Simulation summary

Mg16PoSe8S7 (I-42m, #121), spin-unpolarized by r2SCANh -> density 3.01 g/cm³
Zr5N2 (C2/c, #15) by RPBE -> adsorption energy of H by RPBE -1.06 eV
HgCd4Te5 (R3m) by HSE06 hybrid DFT -> calculated least direct gap 1.03 eV; vs expt.: HgCd4Te5 (alloy, F-43m): band gap = 1.05 eV (300 K, optical transmission)
TaMn3 (P3m1, #156) by DFT (PBEsol) -> density 11.67 g/cm³, energy above competing phases 21 meV/atom, states at Fermi level 1.40 per eV per atom
(010)-oriented La3Pd4In7 surface (C2/m, #12) by r2SCAN+rVV10 -> work function 4.0 eV
ilmenite-type calcium stannate, neutral O vacancy (V_O), O-rich conditions by HSE06 hybrid DFT -> formation energy 4.6 eV
perovskite lutetium chromite by HSE06 hybrid DFT -> calculated band gap 4.5 eV
Ti3SnO8 (P2, #3) by DD-r2SCANH with spin-orbit coupling -> excess of the least direct gap over the band gap by DD-r2SCANH 0.16 eV